Ti-Ta-Ru-Al compound TiTaRuAl [Pmmm] by PBE (remark: doubtful: it relaxed to a cell whose proportions differ from the given one's by over 8%) => mean atomic volume 15.7 Å³/atom
wurtzite CuI [P63mc] by r²SCAN => mean atomic volume 27.3 Å³/atom; vs observed: volume 28.51 Å³/atom (diffraction)
CsCu3S2 (cesium copper sulfide) [P-3m1] by WC => mean atomic volume 25.7 Å³/atom
BaSrCa2Ti4O12 [I4/mmm], under biaxial strain of +3% in the (001) plane by r²SCAN => mean atomic volume 12.4 Å³/atom
AlVC2 (aluminum vanadium carbide) [P63mc] by PBEsol => mean atomic volume 11.5 Å³/atom
Cd3SeTe2 [P3m1] by PBEsol => mean atomic volume 32.3 Å³/atom
Ga2Al3As5 (gallium aluminum arsenide) [R3m], under biaxial strain of -3% in the (10-10) plane by PET-OMat-S (machine-learned potential) => mean atomic volume 22.7 Å³/atom
FeMn2Ni3 [P4mm] by PBEsol => mean atomic volume 10.5 Å³/atom